| Crystal | Space group | Functional | Remark | ΔHf [eV atom⁻¹] | measured |
|---|---|---|---|---|---|
| ZrMoN2 | P-6m2, No. 187 | r2SCAN meta-GGA | doubtful: it includes the strain energy of another functional's geometry | -1.00 | - |
| ZrNiAl-type LaPdSn | - | HSE06 hybrid DFT | doubtful: it includes the strain energy of another functional's geometry | -1.10 | - |
| Co3PtMn4 | Im-3m | r2SCAN meta-GGA | - | -0.27 | - |
| Ti4MoPd | P4/mmm | DFT (PBEsol) | - | -0.26 | - |
| LiSbS | P21/m, No. 11 | vdW-DF3-opt2 | - | -0.81 | - |
| AgSeO3 | P21/m, No. 11 | r2SCAN meta-GGA | - | -0.45 | - |
| InGa5N6 | P3m1, No. 156 | r²SCAN+D3(BJ)+SOC | - | -0.55 | - |
| TaCo | Cmcm, No. 63 | HSE06 hybrid DFT | - | 0.02 | - |
| ZrPd | P4/nmm, No. 129 | HSE06 hybrid DFT | - | -0.72 | ZrPd (Cm): formation enthalpy = -122.6 kJ/mol (high-temperature mixing calorimetry at 1400 K) |
| Ca2InSbO6 | C2/m | DFT-LDA | doubtful: it includes the strain energy of another functional's geometry | -2.57 | - |
| RuRhPt2Al4 | P4mm, No. 99 | PET-OMat-S (machine-learned potential) | - | -0.94 | - |
| VSbO5 | P4/nmm | rVV10 | doubtful: it relaxed to a cell whose proportions differ from the given one's by over 8% | -1.76 | - |
| Hf2AgCu | P4mm, No. 99 | DFT (PBEsol) | - | -0.14 | - |
| VTiGe | P-62m, No. 189 | r²SCAN+rVV10 | doubtful: it includes the strain energy of another functional's geometry | -0.42 | - |
| Na2InSbBr6 | R3, No. 146 | MS2 | doubtful: it includes the strain energy of another functional's geometry | -1.08 | - |
| AgCuTl2Se4 | I-42m, No. 121 | TPSS | doubtful: it includes the strain energy of another functional's geometry | -0.15 | - |
| PdAl2 | Fm-3m, No. 225 | HSE06 hybrid DFT | doubtful: it includes the strain energy of another functional's geometry | -0.72 | - |
| WSn3S5Se3 | Pm, No. 6 | rVV10 | - | -0.41 | - |
| NaPbSeCl | R3m | DFT (PBEsol) | - | -1.09 | - |
| ordered AuGa0.5Al0.5Se2 | I-42m, No. 121 | HSE06 hybrid DFT | - | -0.47 | - |
| YCu4Al2 | I4/mmm | DFT (PBEsol) | - | -0.36 | - |
| BaHfV2O8 | P-3m1, No. 164 | HSE06 hybrid DFT | - | -2.98 | - |
| AgIn2AsS2 | I-4m2, No. 119 | DFT (PBEsol) | - | -0.33 | - |
| Hf2ZrCN2 | I4/mmm, No. 139 | r²SCAN-L | - | -1.65 | - |